Formula	Space group	Functional	Result	measured
silica (SiO$_{2}$)	P3$_{1}$21, no. 152	DFT-HSE06	calculated minimum direct energy gap 8.15 eV	SiO2 (P42/mnm): optical gap = 8.75 eV (single crystal, 290 K, optical absorption threshold)
orthorhombic antimony trioxide	Pccn, no. 56	DFT-r2SCAN	r2SCAN electronic dielectric constant 4.71	-